Computed values

LaTe3 [Cmcm, No. 63]; LDA; E_form: -1.1 eV per atom
YZrCl2 [R3m, No. 160], two-dimensional structure, 1 ML; PET-OMat-S (machine-learned potential) (remark: doubtful: it includes the strain energy of another functional's geometry); E_form: -1.5 eV per atom
YScInN3 [I4mm, No. 107]; PBEsol; E_form: -1.2 eV per atom
NiClI [R3m, No. 160], two-dimensional structure, 1 ML; LDA; E_form: -0.5 eV per atom
LaScYSbO6 [R3, No. 146]; MS2 (remark: doubtful: it includes the strain energy of another functional's geometry); E_form: -2.9 eV per atom
rock-salt LuS; PBEsol; E_form: -2.0 eV per atom; vs experimental value: formation enthalpy -416.6 kJ/mol (powder, 298 K, Knudsen effusion mass spectrometry with Gibbs-Duhem integration)
CoNiCu2 [Pmmm, No. 47]; PBEsol; E_form: 0.1 eV per atom
La3AlO6 [Cmc21, No. 36]; r²SCAN; E_form: -3.7 eV per atom
NiCuAl2 [P4/mmm, No. 123]; PBEsol; E_form: -0.5 eV per atom
CaCdZn [Ima2, No. 46]; PET-MAD-S 1.6 (machine-learned potential); E_form: -0.3 eV per atom
HfVTe4 [P2/m, No. 10]; PET-OMat-S (machine-learned potential) (remark: doubtful: it includes the strain energy of another functional's geometry); E_form: -0.5 eV per atom
Nb2SeS3Br4 [Cm]; SCAN (remark: doubtful: it includes the strain energy of another functional's geometry); E_form: -1.0 eV per atom